Simulation summary

| formula | symmetry | theory | volume per atom [A^3/atom] | experimental value |
|---|---|---|---|---|
| Si3CO8 | #5 | GGA-PBEsol | 12 | - |
| Si2AsP3O14 | #1 | GGA-PBEsol | 10 | - |
| boron nitride | #42 | DFT-LDA | 9 | BN (F-43m): volume 5.91 Å³/atom (diffraction) |
| Zr-Ru-V compound ZrRuV | #189 | PET-MAD-S 1.6 (machine-learned potential) | 17 | - |
| InAlGa10P10As2 | #1 | GFN1-xTB (tight binding) | 24 | - |
| CsKPt4Se6 (cesium potassium platinum selenide) | #160 | GGA-PBEsol | 27 | - |
| 4H-Cu | P63/mmc | EAM (force field) | 12 | Cu (Fm-3m): volume 11.81 Å³/atom (diffraction) |
| Sn2MoWO10 (tin molybdenum tungsten oxide) | #6 | r²SCAN | 16 | - |